Simulation summary

Compound & Symmetry & System & Method & Remark & Result & measured \\
\hline
CuSrCl$_4$ & I4/mcm, No. 140 & - & LDA & not the ground state & max. atomic spin moment m$_s$ 0.410 Bohr magnetons & - \\
K2FeGeTe4 & I-42m & +0.5% uniaxial strain along [001] & mTASK & - & max. atomic spin moment m$_s$ 3.638 Bohr magnetons & - \\
MnSr$_2$O$_2$Cl$_2$ & I4/mmm, No. 139 & uniaxially strained by +0.8% along [001] & HSE06 & - & max. atomic spin moment m$_s$ 4.296 Bohr magnetons; ΔE vs. the undeformed cell 0.205 meV atom⁻¹; axial stress under uniaxial loading (tensile positive) 0.464 GPa & - \\
GaMnP$_2$O$_8$ & C2, No. 5 & - & PBEsol+SOC & - & max. atomic spin moment m$_s$ 3.522 Bohr magnetons; highest atom-resolved orbital moment m$_L$ in absolute value 0.007 Bohr magnetons & - \\
Cs2KMoF6 & Fm-3m & - & r²SCAN & - & max. atomic spin moment m$_s$ 1.972 Bohr magnetons & - \\
ilmenite NiTiO3 & R-3 & +3% uniaxial strain along [1-100] & r²SCAN0 & not the ground state & max. atomic spin moment m$_s$ 1.768 Bohr magnetons & unstrained NiTiO3 (trigonal, R-3): ordered moment = 2.2 μB (for Ni, 4.2 K) \\
wolframite-type nickel molybdate & - & +2% isotropic strain within the (010) plane & PBEsol & not the ground state & max. atomic spin moment m$_s$ 1.487 Bohr magnetons; ΔE vs. the undeformed cell 6.976 meV atom⁻¹; mean in-plane stress (negative in compression) 5.373 GPa & unstrained NiMoO4 (C2/m): ordered moment = 1.45 μB (for Ni, 1.5 K, neutron powder diffraction) \\
ZrNiF$_6$ & R-3m, No. 166 & same cell size and shape as PdZrF$_6$ & PBEsol & - & max. atomic spin moment m$_s$ 1.737 Bohr magnetons & - \\
cesium hexafluoroosmate(V) (CsOsF$_6$) & R-3m, No. 166 & - & r²SCAN+rVV10 & - & max. atomic spin moment m$_s$ 1.671 Bohr magnetons & - \\
RuPbTeO$_6$ & P312, No. 149 & +2% isotropic strain within the (0001) plane & LDA & - & max. atomic spin moment m$_s$ 1.362 Bohr magnetons & - \\
AgMnAlTe3 & Cm & - & r²SCAN0 & not the ground state & max. atomic spin moment m$_s$ 4.553 Bohr magnetons & - \\
MoSrF$_6$ & P312, No. 149 & +0.8% isotropic strain within the (11-20) plane & r²SCAN & - & max. atomic spin moment m$_s$ 1.279 Bohr magnetons; ΔE vs. the undeformed cell 0.148 meV atom⁻¹; mean in-plane stress (negative in compression) 0.217 GPa & - \\
CuKCs$_2$F$_6$ & Fm-3m, No. 225 & - & HSE06 & - & max. atomic spin moment m$_s$ 1.301 Bohr magnetons & - \\
HgMnIn$_2$F$_6$ & Fm-3m, No. 225 & - & PBEsol+SOC & - & max. atomic spin moment m$_s$ 2.791 Bohr magnetons; highest atom-resolved orbital moment m$_L$ in absolute value 0.021 Bohr magnetons & - \\
MnKF$_2$Cl$_2$ & P4/mmm, No. 123 & - & HSE06 & - & max. atomic spin moment m$_s$ 3.983 Bohr magnetons & - \\
V$_2$Ba$_2$Se$_2$OF$_2$ & I4/mmm, No. 139 & uniaxially strained by +0.75% along [100] & r²SCAN+D3(BJ) & not the ground state & max. atomic spin moment m$_s$ 2.359 Bohr magnetons; ΔE vs. the undeformed cell 0.419 meV atom⁻¹; axial stress under uniaxial loading (tensile positive) 0.939 GPa & - \\
AuTiCl$_6$ & P-1, No. 2 & same cell size and shape as ZrAuCl$_6$ & r²SCAN & - & max. atomic spin moment m$_s$ 0.403 Bohr magnetons & - \\
MoN$_2$F$_4$ & P-1, No. 2 & uniaxially strained by +0.8% along [100] & HISS & - & max. atomic spin moment m$_s$ 1.237 Bohr magnetons & - \\
VHfSi$_2$O$_7$ & C2, No. 5 & external pressure of 4.5 GPa & BEEF-vdW & - & max. atomic spin moment m$_s$ 2.631 Bohr magnetons & - \\
ordered VS$_{1.5}$Se$_{0.5}$ & Pm, No. 6 & same cell size and shape as Mo$_2$S$_3$Se & HSE06+D3(BJ) & - & max. atomic spin moment m$_s$ 1.069 Bohr magnetons & - \\
R-phase bismuth ferrite & - & - & r²SCAN & - & max. atomic spin moment m$_s$ 3.881 Bohr magnetons & ordered moment = 3.7 μB (perovskite, for Fe, neutron diffraction) \\
NiCs$_2$Br$_5$ & I4mm, No. 107 & - & PBE0 & - & max. atomic spin moment m$_s$ 1.014 Bohr magnetons & - \\
IrLa$_6$O$_{12}$ & R-3, No. 148 & uniaxially strained by +1.6% along [0001] & r²SCAN+D3(BJ)-ATM & - & max. atomic spin moment m$_s$ 1.398 Bohr magnetons; ΔE vs. the undeformed cell 1.946 meV atom⁻¹; axial stress under uniaxial loading (tensile positive) 2.405 GPa & - \\
FeO & Cmcm & - & HSE06 & - & max. atomic spin moment m$_s$ 3.601 Bohr magnetons & FeO (Fm-3m): ordered moment = 4.03 μB (for Fe, for the composition Fe₀.₉₉O, at 8 K, by neutron diffraction, on a powder) \\
Re$_2$SrBa$_2$O$_8$ & R-3m, No. 166 & - & optB88-vdW & not the ground state & max. atomic spin moment m$_s$ 1.235 Bohr magnetons & - \\
MnTe & Cmc21 & - & LDA (VWN) & - & max. atomic spin moment m$_s$ 3.982 Bohr magnetons & MnTe (NiAs type, P63/mmc): ordered moment = 5 μB (for Mn) \\
VKCl$_3$ & P6$_3$/mmc, No. 194 & - & r²SCAN & not the ground state & max. atomic spin moment m$_s$ 2.607 Bohr magnetons & - \\
OsLaRa$_2$O$_6$ & Fm-3m, No. 225 & - & HSE06 & not the ground state & max. atomic spin moment m$_s$ 1.688 Bohr magnetons & - \\
VSeBr & P2$_1$/m, No. 11 & - & revTPSS & - & max. atomic spin moment m$_s$ 1.933 Bohr magnetons & - \\
MoLiCs$_2$F$_6$ & Fm-3m, No. 225 & - & LDA & - & max. atomic spin moment m$_s$ 2.379 Bohr magnetons & - \\
MnGa2S4 & I-4 & - & mBJ & - & max. atomic spin moment m$_s$ 4.308 Bohr magnetons & - \\
BiOsBa$_2$O$_6$ & R-3, No. 148 & external pressure of 1.5 GPa & mBEEF & not the ground state & max. atomic spin moment m$_s$ 2.097 Bohr magnetons & - \\